First-principles data

formula, space group, theory, formation energy [eV/atom], expt.
nitrogen oxide trifluoride, "P6₃mc, no. 186", r²SCAN+rVV10, -0.60, -
Sc₂HfO₅, "C2/c, no. 15", r2SCAN, -3.81, -
CaNbN₂, "R-3m, no. 166", r2SCAN, -1.38, -
nickel pyrovanadate, "C2/m, no. 12", r²SCAN+U, -1.94, -
LaV₃O₉, "P2₁/m, no. 11", r2SCAN, -2.84, -
ZnWO4, C2/m, r²SCANh, -2.10, "ZnWO4 (P2/c): formation enthalpy -1231 kJ/mol (298 K, Kubaschewski's thermochemical tables)"
ammonium silicofluoride, "Fm-3m, no. 225", rev-vdW-DF2, -1.62, formation enthalpy -1.606 eV/atom (298 K)
AgScSeS, "R3m, no. 160", r²SCAN+rVV10, -1.33, -
LaIr₃SiB, "P-6m2, no. 187", r2SCAN, -0.80, -
LaRu₂RhB₂, "Pmma, no. 51", r2SCAN, -0.57, -
RuWN₂, "P6₃/mmc, no. 194", r²SCAN+rVV10, 0.14, -
HfNb₃C₄, "P-3m1, no. 164", PBEsol, -0.69, -